compound, symmetry, case, theory, remark, result, experiment
MgSe₂, "C2/m, No. 12", -, GGA-PBEsol, -, lowest Γ-point phonon frequency excluding acoustic modes (imaginary reported as negative) 104.2 1/cm, -
LaPtGe, I41md, -, vdW-DF-cx, -, "near-Fermi-level density of states (DOS, window half-width ≈ 0.2 eV) 0.628 states/eV per atom", -
YCuSi, "P6̄m2, No. 187", -, OFR2, doubtful: it relaxed to a cell whose proportions differ from the given one's by over 8%, "near-Fermi-level density of states (DOS, window half-width ≈ 0.2 eV) 0.570 states/eV per atom; average band velocity magnitude at EF 4.297 10⁵ m/s", -
BeNaAgSiSe4, I-4, -, GGA-PBEsol, without LO-TO splitting, ω_max(Γ) 501 1/cm, -
Ga₂PSb, "R3m, No. 160", -1.2% uniaxial strain along [0001], BEEF-vdW, -, volume 25.5 Å³/atom, -
InScAl₃N₅, "R3m, No. 160", -1.2% uniaxial strain along [0001], HSE06 hybrid DFT, -, calculated band gap 2.85 eV, -
Mn5Al, P4/mmm, -, r2SCAN meta-GGA, doubtful, ΔHf -0.01 eV per atom, -
delafossite LaCuO₂, "R3̄m, No. 166", +2.4% biaxial strain in the (0001) plane, PBEsol+U, without LO-TO splitting, ω_max(Γ) 632 1/cm, "unstrained LaCuO2 (3-layer polytype, R-3m): highest zone-centre phonon 652 cm⁻¹ (powder, Raman)"
Zn₄Se₂STe, "I4̄2m, No. 121", -, WC+SOC, -, hole effective mass (harmonic mean over directions) 0.213 mₑ, -
Cs5AgO2Te, P4/mmm, -, r2SCAN meta-GGA, -, "relative permittivity εr (electronic contribution, averaged over directions) 3.453; zero-frequency electronic refractive index (directional average) 1.858", -
SiGe, "P3̄m1, No. 164", -, HSE06 hybrid DFT, -, lattice parameter a 3.907 Å; c lattice constant 6.454 Å; volumetric mass density 3.921 g/cm^3; mean NN distance 2.395 Å; minimum distance from Ge to its nearest neighbors 2.413 Å; maximum distance from Ge to its first-shell neighbors 2.419 Å, -
CaPbF6, R-3, -, GGA-PBEsol, doubtful: it relaxed to a cell whose proportions differ from the given one's by over 8%, effective mass of electrons 1.02 mₑ, -